Relaxed structures from a DFT study of interstitial Ag in WO3 (P21/c)

They can include metastable forms and reference structures, such as a clean host or a free molecule. Learned potentials proposed many of the starting structures, and made any amorphous part.

A periodic cell (AgO48W16, charge -1, atomic moments summing to 1.9 μB), relaxed in r2SCAN with forces of up to 0.23 eV/Å left:
65
Lattice="0 -10.3897 0 10.5708 0 0.0118 5.0934 -5.1948 7.7434" pbc="T T T"
O 3.992 -6.833 0.038
O 9.223 -6.834 0.035
O 3.962 -1.659 0.057
O 9.26 -1.652 0.065
O 2.426 -10.588 1.693
O 7.703 -10.56 1.669
O 5.05 -10.207 1.685
O 10.335 -10.221 1.721
W 1.283 -9.155 1.721
W 6.558 -9.085 1.671
O 7.712 -5.376 1.672
O 2.437 -5.348 1.694
O 5.053 -5.013 1.696
O 10.344 -5.014 1.708
W 6.569 -3.921 1.663
W 1.264 -3.839 1.699
W 3.96 -11.702 2.203
W 9.165 -11.69 2.207
O 2.757 -7.963 2.184
O 8.037 -7.965 2.2
O 5.414 -7.605 2.206
O 10.689 -7.616 2.181
W 3.932 -6.493 2.222
W 9.202 -6.501 2.22
O 2.766 -2.769 2.211
O 8.038 -2.784 2.197
O 5.433 -2.42 2.192
O 10.691 -2.409 2.218
O 6.498 -9.449 3.817
O 11.79 -9.435 3.83
O 6.508 -4.266 3.816
O 11.792 -4.272 3.841
O 3.885 -11.33 3.92
O 9.125 -11.327 3.924
O 3.865 -6.121 3.932
O 9.148 -6.134 3.933
O 10.245 -13.167 5.541
O 12.89 -12.815 5.546
W 6.437 -9.065 5.524
O 4.947 -7.971 5.543
O 7.609 -7.619 5.543
W 6.45 -3.911 5.529
O 4.964 -13.172 5.572
O 7.618 -12.827 5.572
W 11.737 -9.057 5.553
O 10.232 -7.975 5.562
O 12.893 -7.6 5.558
W 11.719 -3.922 5.556
W 14.322 -11.697 6.044
O 5.303 -10.555 6.045
O 10.614 -10.568 6.042
W 9.128 -11.675 6.05
O 7.941 -10.218 6.065
O 13.223 -10.208 6.056
W 9.084 -6.493 6.084
W 14.379 -6.476 6.093
O 5.322 -5.385 6.05
O 10.597 -5.381 6.07
O 7.936 -5.034 6.072
O 13.231 -5.016 6.097
O 6.401 -13.992 7.718
O 11.678 -13.919 7.698
Ag 6.44 -11.677 7.736
O 6.4 -8.712 7.713
O 11.688 -8.747 7.688

A periodic cell (AgO120W40, charge -1), relaxed in r2SCAN:
161
Lattice="5.0934 -10.3897 7.7434 -10.3788 -5.1948 -7.7494 5.4774 -10.3897 -7.7316" pbc="T T T"
W -3.653 -14.36 -13.816
O -3.685 -14.609 -11.671
O -1.046 -16.548 -11.565
O -6.312 -11.342 -11.575
W -3.712 -14.251 -9.951
O 0.06 -18.33 -9.909
O -2.565 -18.012 -9.908
W 1.538 -14.295 -9.925
O -5.212 -13.136 -9.915
O 0.069 -13.137 -9.905
O -2.552 -12.805 -9.923
W -1.058 -22.076 -9.403
O -2.25 -20.61 -9.437
W -1.112 -16.881 -9.405
O -4.868 -15.731 -9.448
O 0.4 -15.741 -9.443
O -2.254 -15.404 -9.431
W -6.364 -11.677 -9.408
W -1.068 -11.664 -9.402
O -4.88 -10.542 -9.429
O -7.541 -10.223 -9.439
O -2.254 -10.217 -9.437
O 1.514 -19.129 -7.775
O -3.774 -13.94 -7.78
O 1.505 -13.947 -7.782
O -3.764 -8.742 -7.778
O -1.119 -22.408 -7.68
O -1.126 -17.212 -7.681
O -6.406 -12.024 -7.686
O -1.126 -12.015 -7.68
O 4.167 -12.029 -7.669
O -6.408 -6.819 -7.684
O 2.604 -20.944 -6.051
O -0.086 -20.552 -6.069
W 1.43 -19.55 -6.075
O -2.678 -15.76 -6.064
O -0.083 -15.358 -6.064
O 5.198 -15.358 -6.058
W -3.835 -14.357 -6.08
W 1.42 -14.337 -6.075
O -2.685 -10.567 -6.054
O 2.607 -10.577 -6.064
O -5.365 -10.159 -6.077
O -0.079 -10.161 -6.069
O 5.204 -10.17 -6.054
W 1.457 -9.178 -6.077
W -3.841 -9.147 -6.077
O -7.968 -5.375 -6.062
O 2.597 -15.757 -6.049
O -5.374 -4.977 -6.041
O 0.367 -23.151 -5.554
O 2.973 -13.171 -5.551
O 0.371 -12.752 -5.564
O -4.919 -7.564 -5.558
O 2.96 -23.549 -5.541
W -1.167 -22.155 -5.532
O -2.319 -18.365 -5.55
O 2.966 -18.358 -5.529
O 0.37 -17.95 -5.549
W -1.171 -16.963 -5.534
W 4.075 -16.93 -5.528
O -2.309 -13.168 -5.545
O -4.905 -12.755 -5.549
O 5.661 -12.766 -5.532
W 4.133 -11.776 -5.531
W -6.426 -11.748 -5.536
W -1.177 -11.75 -5.545
O -7.604 -7.985 -5.547
O -2.304 -7.982 -5.542
O 2.974 -7.977 -5.539
O 0.385 -7.569 -5.543
W -6.467 -6.578 -5.534
W -1.14 -6.585 -5.526
O 1.393 -19.814 -3.926
O -3.884 -14.627 -3.928
O 1.399 -14.613 -3.938
O 6.692 -14.63 -3.915
O -3.895 -9.411 -3.934
O 1.403 -9.416 -3.941
O -3.886 -4.214 -3.932
O 4.059 -21.732 -3.819
O -1.232 -16.545 -3.833
O 4.053 -16.532 -3.824
O 4.056 -11.354 -3.826
O -6.492 -11.329 -3.835
O -1.222 -11.345 -3.837
O -1.216 -6.153 -3.828
W 1.368 -19.477 -2.203
W 6.673 -19.461 -2.181
O -0.123 -18.339 -2.164
O 5.168 -18.33 -2.154
O -2.749 -18.013 -2.175
O 2.54 -18.018 -2.178
O 7.833 -18.003 -2.17
W -3.939 -14.326 -2.2
W 1.367 -14.303 -2.212
W 6.665 -14.31 -2.19
O -5.404 -13.142 -2.174
O -0.115 -13.139 -2.154
O 5.172 -13.139 -2.171
O -2.757 -12.82 -2.186
W -3.929 -9.063 -2.212
W 1.37 -9.066 -2.223
O -0.117 -7.935 -2.175
O -2.751 -7.614 -2.182
O 2.542 -7.619 -2.186
W 1.366 -3.892 -2.197
O -0.124 -2.755 -2.165
O -2.758 -2.43 -2.165
O 2.542 -12.833 -2.148
O 5.503 -20.926 -1.678
O 8.127 -20.611 -1.679
W -1.277 -16.888 -1.667
W 4.008 -16.891 -1.657
O -5.078 -15.747 -1.704
O 0.21 -15.744 -1.709
O 5.492 -15.737 -1.687
O -2.449 -15.417 -1.7
O 2.828 -15.43 -1.701
W -1.337 -11.698 -1.706
W 4.059 -11.684 -1.693
O -5.069 -10.533 -1.691
O 0.199 -10.524 -1.712
O -2.459 -10.215 -1.717
O 2.836 -10.221 -1.712
W -1.276 -6.481 -1.666
O 0.21 -5.345 -1.686
O -2.451 -5.022 -1.703
O 6.617 -19.13 -0.032
O 1.318 -13.988 -0.015
O -3.963 -13.949 -0.044
O 6.598 -13.949 -0.028
O -1.339 -11.995 0.039
Ag 1.357 -11.667 -0.027
O 1.33 -8.728 -0.021
O 1.322 -3.555 -0.034
O 3.967 -17.214 0.069
O 3.989 -11.996 0.051
O -1.324 -6.824 0.057
O 2.403 -15.788 1.706
O 7.691 -15.765 1.693
O 5.002 -15.362 1.685
W 1.254 -14.403 1.717
W 6.531 -14.364 1.674
O 2.421 -10.54 1.72
O -0.259 -10.157 1.695
O 5.018 -10.161 1.695
W 1.235 -9.082 1.699
O 2.413 -5.379 1.682
W 1.251 -3.985 1.664
O 2.775 -13.156 2.183
O 0.159 -12.755 2.163
O 5.461 -12.762 2.201
W -1.375 -11.752 2.21
W 3.94 -11.75 2.225
O 2.785 -7.957 2.213
O 0.171 -7.544 2.186
O 6.493 -14.618 3.823
O 1.213 -9.404 3.825
O 3.874 -11.352 3.928
W 3.795 -11.709 6.079

A periodic cell (AgO120W40, charge -1, atomic moments summing to 1.9 μB), relaxed in r2SCAN:
161
Lattice="5.0934 -10.3897 7.7434 -10.3788 -5.1948 -7.7494 5.4774 -10.3897 -7.7316" pbc="T T T"
W -3.637 -14.32 -13.812
O -3.681 -14.618 -11.66
O -1.043 -16.551 -11.555
O -6.302 -11.347 -11.565
W -3.719 -14.228 -9.95
O 0.034 -18.363 -9.915
O -2.579 -18.005 -9.924
W 1.537 -14.25 -9.926
O -5.238 -13.172 -9.923
O 0.042 -13.17 -9.907
O -2.57 -12.798 -9.934
W -1.06 -22.048 -9.403
O -2.236 -20.607 -9.435
W -1.092 -16.845 -9.404
O -4.845 -15.768 -9.44
O 0.424 -15.771 -9.43
O -2.238 -15.399 -9.428
W -6.352 -11.647 -9.408
W -1.072 -11.633 -9.403
O -4.852 -10.574 -9.417
O -7.524 -10.219 -9.441
O -2.239 -10.209 -9.428
O 1.517 -19.14 -7.788
O -3.773 -13.945 -7.795
O 1.504 -13.947 -7.792
O -3.768 -8.737 -7.789
O -1.125 -22.412 -7.691
O -1.139 -17.216 -7.692
O -6.414 -12.027 -7.698
O -1.136 -12.014 -7.691
O 4.154 -12.032 -7.681
O -6.423 -6.825 -7.693
O -0.049 -20.593 -6.058
W 1.448 -19.505 -6.074
O -2.662 -15.755 -6.052
O -0.047 -15.399 -6.057
O 5.232 -15.401 -6.052
W -3.823 -14.313 -6.081
W 1.433 -14.298 -6.074
O -2.668 -10.555 -6.051
O -5.328 -10.196 -6.065
O -0.043 -10.198 -6.054
W -3.822 -9.1 -6.077
W 1.476 -9.137 -6.072
O -7.956 -5.374 -6.054
O 2.618 -20.946 -6.034
O 2.61 -15.752 -6.041
O 2.626 -10.569 -6.049
O 5.239 -10.207 -6.044
O -5.343 -5.012 -6.031
O 0.337 -23.19 -5.562
O -2.332 -18.361 -5.556
O 0.333 -17.992 -5.569
O -2.332 -13.158 -5.558
O 2.953 -13.163 -5.558
O -4.945 -12.799 -5.566
O 0.329 -12.792 -5.576
O 5.624 -12.807 -5.553
O -7.622 -7.98 -5.551
O -2.321 -7.969 -5.552
O -4.956 -7.598 -5.57
O 0.35 -7.604 -5.554
O 2.952 -23.549 -5.546
W -1.167 -22.113 -5.534
O 2.949 -18.356 -5.543
W -1.182 -16.917 -5.538
W 4.07 -16.891 -5.531
W -6.434 -11.701 -5.54
W -1.186 -11.705 -5.55
W 4.122 -11.736 -5.534
O 2.961 -7.968 -5.549
W -6.482 -6.54 -5.535
W -1.142 -6.539 -5.528
O 1.397 -19.815 -3.916
O -3.882 -14.632 -3.92
O 1.399 -14.619 -3.932
O 6.693 -14.637 -3.909
O -3.89 -9.416 -3.927
O 1.407 -9.418 -3.929
O -3.885 -4.216 -3.919
O 4.068 -21.734 -3.809
O -1.224 -16.55 -3.824
O 4.063 -16.541 -3.816
O -1.221 -11.354 -3.829
O 4.069 -11.366 -3.817
O -6.484 -11.338 -3.827
O -1.205 -6.156 -3.818
W 1.36 -19.439 -2.206
W 6.66 -19.436 -2.188
O -0.153 -18.375 -2.172
O 5.145 -18.363 -2.158
O -2.769 -18.007 -2.184
O 2.523 -18.01 -2.187
O 7.816 -18.001 -2.179
W -3.942 -14.289 -2.205
W 1.353 -14.281 -2.215
W 6.663 -14.269 -2.196
O -5.427 -13.174 -2.18
O -0.141 -13.179 -2.158
O 5.146 -13.177 -2.176
O -2.775 -12.812 -2.196
O 2.52 -12.835 -2.155
W -3.937 -9.039 -2.214
W 1.36 -9.035 -2.219
O -0.147 -7.974 -2.179
O -2.773 -7.604 -2.196
O 2.524 -7.616 -2.19
W 1.355 -3.873 -2.2
O -0.146 -2.785 -2.17
O -2.772 -2.421 -2.181
O 5.526 -20.958 -1.675
O 8.143 -20.606 -1.682
W -1.282 -16.862 -1.667
W 4.021 -16.855 -1.653
O -5.052 -15.774 -1.685
O 0.233 -15.785 -1.703
O 5.516 -15.766 -1.673
O -2.429 -15.406 -1.696
O 2.846 -15.428 -1.699
W -1.332 -11.668 -1.705
W 4.058 -11.659 -1.691
O -5.046 -10.566 -1.688
O 0.221 -10.567 -1.706
O -2.44 -10.204 -1.719
O 2.853 -10.226 -1.711
W -1.281 -6.453 -1.666
O 0.233 -5.38 -1.68
O -2.434 -5.014 -1.692
O -3.961 -13.949 -0.051
O 6.618 -19.14 -0.039
O 1.316 -14.002 -0.025
O 6.605 -13.952 -0.039
O -1.357 -11.998 0.029
O 3.98 -12.007 0.042
Ag 1.362 -11.673 -0.001
O 1.333 -8.747 -0.038
O -1.339 -6.831 0.044
O 1.322 -3.564 -0.045
O 3.958 -17.215 0.063
O 2.419 -15.776 1.724
O 7.71 -15.762 1.702
O 5.039 -15.395 1.691
W 1.263 -14.366 1.718
W 6.556 -14.326 1.673
O 2.442 -10.541 1.727
O -0.224 -10.2 1.697
O 5.056 -10.203 1.699
W 1.257 -9.051 1.696
O 2.432 -5.371 1.693
W 1.262 -3.946 1.664
O 0.13 -12.794 2.15
O 2.765 -13.152 2.18
O 5.435 -12.799 2.19
W -1.383 -11.711 2.209
W 3.94 -11.719 2.226
O 2.765 -7.948 2.2
O 0.135 -7.588 2.165
O 6.495 -14.626 3.83
O 1.213 -9.408 3.828
O 3.891 -11.353 3.939
W 3.81 -11.671 6.079

A periodic cell (AgO120W40, charge +1), relaxed in r2SCAN with forces of up to 0.15 eV/Å left:
161
Lattice="5.0934 -10.3897 7.7434 -10.3788 -5.1948 -7.7494 5.4774 -10.3897 -7.7316" pbc="T T T"
W -3.642 -14.387 -13.815
O -3.692 -14.603 -11.662
O -1.017 -16.563 -11.554
O -6.28 -11.373 -11.556
W -3.727 -14.183 -9.955
O 0.014 -18.389 -9.905
O -2.575 -18.003 -9.94
W 1.535 -14.178 -9.942
O -5.267 -13.199 -9.91
O 0.009 -13.192 -9.918
O -2.581 -12.788 -9.941
W -1.048 -21.998 -9.391
O -2.232 -20.608 -9.439
W -1.059 -16.788 -9.396
O -4.819 -15.786 -9.444
O 0.457 -15.785 -9.409
O -2.228 -15.397 -9.44
W -6.353 -11.611 -9.401
W -1.064 -11.583 -9.393
O -4.829 -10.602 -9.403
O -7.509 -10.203 -9.443
O -2.23 -10.199 -9.435
O 1.52 -19.159 -7.783
O -3.762 -13.967 -7.789
O 1.516 -13.953 -7.789
O -3.771 -8.759 -7.787
O -1.133 -22.403 -7.683
O -1.148 -17.204 -7.69
O -6.431 -12.02 -7.696
O -1.145 -12.008 -7.689
O 4.14 -12.011 -7.671
O -6.421 -6.82 -7.689
O -0.076 -20.577 -6.067
W 1.432 -19.563 -6.078
O -0.089 -15.368 -6.075
O 5.195 -15.379 -6.061
W -3.83 -14.36 -6.079
W 1.448 -14.371 -6.084
O -5.375 -10.179 -6.08
O -0.079 -10.18 -6.067
W -3.853 -9.186 -6.084
W 1.445 -9.18 -6.072
O -5.374 -4.995 -6.058
O 2.607 -20.964 -6.029
O -2.684 -15.772 -6.033
O 2.594 -15.77 -6.04
O -2.682 -10.571 -6.042
O 2.609 -10.576 -6.019
O 5.209 -10.185 -6.042
O -7.963 -5.392 -6.05
O 0.382 -23.17 -5.557
O 0.361 -17.969 -5.57
O -4.918 -12.77 -5.572
O 0.362 -12.772 -5.57
O 5.647 -12.78 -5.565
O -4.925 -7.586 -5.566
O 0.368 -7.579 -5.564
O 2.97 -23.568 -5.538
W -1.144 -22.185 -5.519
O -2.314 -18.358 -5.529
O 2.957 -18.374 -5.536
W 4.119 -16.984 -5.531
W -1.149 -16.941 -5.529
O -2.322 -13.171 -5.542
O 2.962 -13.179 -5.541
W -6.449 -11.781 -5.529
W -1.159 -11.771 -5.529
W 4.122 -11.785 -5.53
O -7.613 -7.992 -5.543
O -2.33 -7.969 -5.541
O 2.973 -7.982 -5.534
W -6.459 -6.605 -5.526
W -1.164 -6.595 -5.511
O 1.369 -19.814 -3.916
O -3.892 -14.606 -3.91
O 1.363 -14.608 -3.932
O 6.671 -14.612 -3.915
O -3.902 -9.412 -3.923
O 1.377 -9.404 -3.918
O -3.894 -4.209 -3.921
O 4.082 -21.748 -3.814
O 4.086 -16.575 -3.822
O -1.191 -16.547 -3.82
O -6.485 -11.364 -3.823
O -1.201 -11.357 -3.822
O 4.088 -11.391 -3.808
O -1.198 -6.172 -3.808
W 1.328 -19.404 -2.208
W 6.674 -19.412 -2.198
O -0.191 -18.396 -2.171
O 5.112 -18.409 -2.153
O -2.781 -17.992 -2.192
O 2.502 -18.015 -2.201
O 7.793 -17.994 -2.184
W -3.927 -14.19 -2.205
W 1.322 -14.205 -2.225
W 6.664 -14.209 -2.206
O -5.469 -13.204 -2.168
O -0.186 -13.195 -2.178
O -2.78 -12.794 -2.189
O 2.512 -12.827 -2.172
W -3.935 -8.992 -2.217
W 1.327 -8.983 -2.212
O -0.193 -7.998 -2.171
O -2.783 -7.595 -2.2
O 2.5 -7.597 -2.194
W 1.357 -3.813 -2.19
O -0.179 -2.811 -2.151
O -2.779 -2.402 -2.193
O 5.128 -13.206 -2.124
O 5.555 -20.986 -1.661
O 8.156 -20.596 -1.688
W 4.042 -16.865 -1.68
W -1.263 -16.799 -1.652
O -5.021 -15.792 -1.66
O 0.258 -15.795 -1.674
O 5.534 -15.795 -1.674
O -2.424 -15.403 -1.69
O 2.848 -15.441 -1.733
W -1.255 -11.585 -1.66
W 4.033 -11.559 -1.705
O -5.018 -10.595 -1.674
O 0.276 -10.597 -1.675
O -2.416 -10.194 -1.702
O 2.876 -10.186 -1.728
W -1.269 -6.389 -1.653
O 0.265 -5.406 -1.667
O -2.421 -4.998 -1.692
O 1.331 -8.772 -0.055
O 6.622 -19.159 -0.033
O 3.945 -17.213 0.048
Ag 3.899 -14.283 0.003
O -3.959 -13.965 -0.046
O 1.303 -13.987 -0.038
O 6.646 -13.984 -0.016
O -1.328 -12.005 0.043
O 3.961 -11.956 0.035
O 1.329 -3.577 -0.044
O -1.34 -6.819 0.051
O 7.723 -15.769 1.735
O 2.426 -15.739 1.719
O 5.044 -15.383 1.703
W 1.208 -14.363 1.694
W 6.6 -14.359 1.709
O 2.425 -10.557 1.711
O -0.262 -10.184 1.675
O 5.017 -10.164 1.699
W 1.251 -9.176 1.655
O 2.407 -5.387 1.701
W 1.242 -4 1.662
O 2.771 -13.137 2.175
O 0.161 -12.778 2.169
O 5.452 -12.772 2.166
W -1.377 -11.763 2.209
W 3.942 -11.741 2.234
O 2.768 -7.974 2.204
O 0.172 -7.583 2.17
O 6.486 -14.602 3.84
O 1.204 -9.415 3.824
O 3.901 -11.358 3.944
W 3.855 -11.613 6.094

A periodic cell (AgO120W40, charge +3), relaxed in r2SCAN with forces of up to 0.11 eV/Å left:
161
Lattice="5.0934 -10.3897 7.7434 -10.3788 -5.1948 -7.7494 5.4774 -10.3897 -7.7316" pbc="T T T"
W -3.617 -14.411 -13.823
O -3.705 -14.625 -11.679
O -0.985 -16.593 -11.569
O -6.317 -11.41 -11.567
W -3.745 -14.215 -9.968
O -2.589 -12.805 -9.951
O 0.02 -18.425 -9.906
O -2.576 -18 -9.92
W 1.6 -14.217 -9.944
O -5.273 -13.228 -9.909
O 0.027 -13.233 -9.875
O -2.181 -20.613 -9.531
O -2.199 -15.407 -9.485
W -6.354 -11.573 -9.53
O -4.82 -10.637 -9.467
O -7.488 -10.187 -9.495
W -1.054 -22.009 -9.41
W -1.035 -16.788 -9.405
O -4.815 -15.815 -9.413
O 0.494 -15.806 -9.415
W -1.041 -11.699 -9.389
O 0.444 -10.634 -9.403
O -2.207 -10.224 -9.436
O 1.487 -19.234 -7.795
O -3.681 -13.998 -7.838
O 1.575 -13.951 -7.779
O -3.763 -8.828 -7.759
O -1.063 -22.336 -7.684
O -1.118 -17.181 -7.695
O -6.445 -11.963 -7.726
O -1.14 -12.043 -7.677
O 4.125 -12.029 -7.685
O -6.382 -6.834 -7.696
W 1.441 -19.58 -6.072
O -0.055 -15.345 -6.058
W -3.834 -14.36 -6.131
W 1.503 -14.361 -6.074
O 5.213 -10.18 -6.058
O -7.95 -5.409 -6.068
O 2.59 -20.986 -6.007
O -0.094 -20.552 -5.991
O -2.66 -15.772 -6.002
O 2.631 -15.77 -6.027
O 5.221 -15.377 -6.033
O -2.679 -10.62 -6.024
O 2.598 -10.572 -6.002
O -0.105 -10.175 -6.014
W 1.382 -9.158 -6.042
W -3.62 -9.079 -6.024
O -5.36 -10.146 -5.907
W -6.385 -11.605 -5.841
O -4.881 -12.765 -5.74
O 0.381 -23.172 -5.574
W -1.135 -22.2 -5.559
O -2.284 -18.351 -5.573
O 2.987 -18.384 -5.576
O 0.386 -17.957 -5.591
O 0.408 -12.759 -5.571
O 5.663 -12.75 -5.599
O -7.569 -8.017 -5.577
O -2.231 -7.976 -5.62
O 2.977 -7.98 -5.596
O -4.878 -7.58 -5.579
O 0.385 -7.549 -5.554
O 2.972 -23.59 -5.544
W 4.152 -17.005 -5.514
W -1.102 -16.897 -5.541
O -2.286 -13.216 -5.521
O 2.999 -13.174 -5.508
W -1.151 -11.825 -5.496
W 4.071 -11.71 -5.513
W -6.413 -6.622 -5.541
W -1.066 -6.401 -5.545
O 1.446 -19.779 -3.899
O -3.918 -14.583 -3.904
O 1.391 -14.59 -3.902
O 6.671 -14.567 -3.924
O -6.515 -11.792 -3.887
O -3.806 -9.359 -3.928
O 1.412 -9.411 -3.9
O -3.89 -4.242 -3.914
O 4.084 -21.788 -3.802
O -1.148 -16.584 -3.816
O 4.083 -16.59 -3.807
O -1.194 -11.41 -3.79
O 4.095 -11.346 -3.802
O -1.198 -6.159 -3.818
O -2.766 -2.394 -2.268
W 1.472 -19.447 -2.182
W 6.561 -19.409 -2.15
O 5.042 -18.423 -2.152
O -2.791 -17.971 -2.165
W -3.763 -14.317 -2.16
W 1.356 -14.178 -2.198
W 6.639 -14.177 -2.211
O 5.102 -13.205 -2.156
O -2.811 -12.791 -2.164
O 2.502 -12.776 -2.184
W -3.913 -8.992 -2.206
W 1.343 -9.01 -2.19
O -0.186 -8.014 -2.182
O 2.498 -7.612 -2.165
W 1.329 -3.77 -2.222
O -0.207 -2.79 -2.249
O -0.172 -18.464 -2.131
O 2.49 -17.971 -2.138
O 7.718 -18.004 -2.052
O -5.576 -13.395 -2.14
O -0.195 -13.225 -2.127
O -2.78 -7.584 -2.142
O -2.365 -15.423 -1.754
O -5.002 -10.67 -1.829
O 8.138 -20.589 -1.657
W -1.131 -16.932 -1.671
W 4.048 -16.756 -1.652
O -5.002 -15.853 -1.673
O 0.293 -15.818 -1.664
O 5.591 -15.802 -1.686
O 2.889 -15.37 -1.7
O 0.283 -10.616 -1.664
O -2.402 -10.201 -1.689
O 2.884 -10.205 -1.656
W -1.224 -6.41 -1.651
O 0.291 -5.401 -1.709
O -2.382 -4.993 -1.694
W -1.25 -11.598 -1.64
W 4.033 -11.599 -1.632
O -3.96 -13.989 -0.067
O 6.534 -19.201 -0.015
O 1.368 -13.957 -0.019
O 6.626 -13.947 -0.035
O 1.285 -8.749 -0.05
O 1.32 -3.614 -0.045
O 3.999 -17.138 0.064
O -1.329 -12.003 0.066
O 3.972 -12.034 0.088
O -1.273 -6.798 0.057
O 2.345 -10.65 1.615
O 5.03 -10.167 1.591
W 1.239 -9.218 1.644
O 2.424 -15.772 1.735
O 7.701 -15.766 1.684
O -0.26 -15.377 1.666
O 5.039 -15.304 1.747
W 1.234 -14.361 1.683
W 6.671 -14.298 1.683
O -0.304 -10.177 1.707
W 1.184 -3.901 1.684
O 2.414 -5.424 1.786
O 2.894 -8.167 2.118
O 0.187 -12.777 2.181
O 5.457 -12.737 2.238
W -1.365 -11.787 2.22
W 3.932 -11.769 2.164
O 0.218 -7.578 2.192
O 2.804 -13.164 2.292
O 6.532 -14.572 3.821
O 3.867 -10.965 3.819
O 1.23 -9.392 3.851
Ag 3.84 -8.645 3.855
W 3.826 -11.588 6.1

A periodic cell (AgO120W40, charge +2, atomic moments summing to 0.9 μB), relaxed in r2SCAN with forces of up to 0.18 eV/Å left:
161
Lattice="5.0934 -10.3897 7.7434 -10.3788 -5.1948 -7.7494 5.4774 -10.3897 -7.7316" pbc="T T T"
W -3.638 -14.374 -13.823
O -3.702 -14.607 -11.661
O -1.012 -16.551 -11.561
O -6.291 -11.36 -11.567
W -3.729 -14.181 -9.957
W 1.533 -14.166 -9.957
O 0.012 -18.374 -9.916
O -2.583 -17.99 -9.945
O -5.269 -13.191 -9.917
O 0.01 -13.176 -9.927
O -2.587 -12.779 -9.948
O -2.229 -10.168 -9.452
W -1.057 -21.98 -9.398
O -2.26 -20.605 -9.441
W -1.055 -16.775 -9.403
O -4.84 -15.775 -9.404
O 0.452 -15.763 -9.411
O -2.238 -15.393 -9.442
W -6.352 -11.615 -9.41
W -1.075 -11.571 -9.402
O -4.833 -10.586 -9.425
O -7.513 -10.201 -9.443
O 1.504 -19.141 -7.79
O -3.756 -13.943 -7.795
O 1.533 -13.93 -7.795
O -3.775 -8.752 -7.795
O -1.135 -22.382 -7.689
O -1.135 -17.189 -7.696
O -6.419 -12.011 -7.703
O -1.153 -11.988 -7.699
O 4.149 -12.018 -7.681
O -6.422 -6.799 -7.694
O -0.088 -20.55 -6.064
W 1.416 -19.535 -6.086
O 5.202 -15.37 -6.061
O -0.077 -15.341 -6.087
W -3.844 -14.348 -6.091
W 1.476 -14.333 -6.09
O -5.368 -10.176 -6.083
O -0.075 -10.165 -6.061
O 5.213 -10.174 -6.054
W -3.857 -9.177 -6.09
W 1.444 -9.169 -6.079
O -7.949 -5.368 -6.056
O -5.344 -4.991 -6.065
O 2.596 -20.948 -6.038
O -2.68 -15.753 -6.036
O 2.605 -15.745 -6.044
O 2.616 -10.558 -6.025
O -2.673 -10.55 -6.044
O 0.384 -23.153 -5.563
O 2.959 -18.36 -5.559
O -2.289 -18.334 -5.553
O 0.369 -17.94 -5.57
O -4.925 -12.766 -5.576
O 0.361 -12.76 -5.577
O 5.646 -12.768 -5.563
O -7.611 -7.977 -5.554
O -4.921 -7.576 -5.57
O 0.367 -7.543 -5.592
O 2.968 -23.552 -5.536
W -1.144 -22.177 -5.528
W 4.126 -16.977 -5.541
W -1.119 -16.873 -5.542
O -2.326 -13.159 -5.547
O 2.965 -13.152 -5.529
W -6.457 -11.771 -5.536
W -1.166 -11.764 -5.53
W 4.134 -11.757 -5.518
O 2.967 -7.964 -5.543
O -2.33 -7.943 -5.545
W -6.455 -6.594 -5.531
W -1.171 -6.575 -5.515
O 1.378 -19.785 -3.919
O -3.917 -14.597 -3.922
O 1.367 -14.612 -3.936
O 6.68 -14.605 -3.928
O -3.898 -9.398 -3.932
O 1.388 -9.393 -3.918
O -3.885 -4.207 -3.934
O 4.071 -21.725 -3.828
O 4.071 -16.568 -3.824
O -1.183 -16.517 -3.829
O -6.496 -11.355 -3.831
O -1.208 -11.35 -3.824
O 4.096 -11.356 -3.801
O -1.205 -6.159 -3.812
W 6.736 -19.454 -2.2
W 1.312 -19.398 -2.209
O -0.195 -18.378 -2.181
O 5.114 -18.419 -2.161
O -2.779 -17.98 -2.201
O 2.473 -17.957 -2.199
O 7.78 -17.988 -2.196
W -3.941 -14.174 -2.217
W 1.325 -14.18 -2.236
W 6.656 -14.188 -2.224
O -5.487 -13.197 -2.17
O -0.198 -13.186 -2.187
O 5.111 -13.202 -2.165
O -2.796 -12.782 -2.204
O 2.494 -12.789 -2.217
W -3.935 -8.978 -2.228
W 1.329 -8.98 -2.211
O -0.184 -7.984 -2.175
O -2.781 -7.588 -2.203
O 2.507 -7.596 -2.19
W 1.382 -3.812 -2.201
O -0.177 -2.81 -2.175
O -2.78 -2.388 -2.206
O 5.546 -20.979 -1.675
O 8.167 -20.596 -1.698
W 4.071 -16.947 -1.729
W -1.26 -16.771 -1.653
O -5.024 -15.789 -1.665
O 0.266 -15.78 -1.673
O 5.498 -15.768 -1.668
O -2.43 -15.387 -1.706
O 2.877 -15.357 -1.689
W -1.263 -11.577 -1.665
W 4.025 -11.572 -1.69
O -5.035 -10.577 -1.688
O 0.26 -10.583 -1.679
O -2.432 -10.19 -1.703
O 2.862 -10.198 -1.673
W -1.267 -6.375 -1.658
O 0.26 -5.386 -1.682
O -2.428 -4.991 -1.705
O -3.961 -13.954 -0.052
O 1.318 -8.749 -0.057
O 1.319 -3.562 -0.054
O 6.62 -19.164 -0.047
O 3.959 -17.222 0.018
Ag 3.896 -14.563 0.023
O 1.301 -13.924 -0.044
O 6.626 -13.942 -0.025
O 3.957 -12.112 0.018
O -1.337 -11.996 0.04
O -1.333 -6.797 0.049
O 2.471 -15.697 1.639
O 5.015 -10.171 1.642
W 1.259 -9.177 1.644
O 7.711 -15.752 1.712
O 5.028 -15.3 1.701
W 1.187 -14.298 1.684
W 6.663 -14.292 1.706
O 2.432 -10.559 1.663
O -0.262 -10.173 1.669
O 2.414 -5.372 1.683
W 1.244 -3.988 1.652
O 2.778 -13.141 2.189
O 0.161 -12.757 2.162
O 5.47 -12.745 2.183
W -1.407 -11.73 2.197
W 3.947 -11.742 2.221
O 2.765 -7.969 2.194
O 0.168 -7.581 2.176
O 6.508 -14.595 3.828
O 1.226 -9.431 3.819
O 3.896 -11.334 3.923
W 3.884 -11.646 6.086
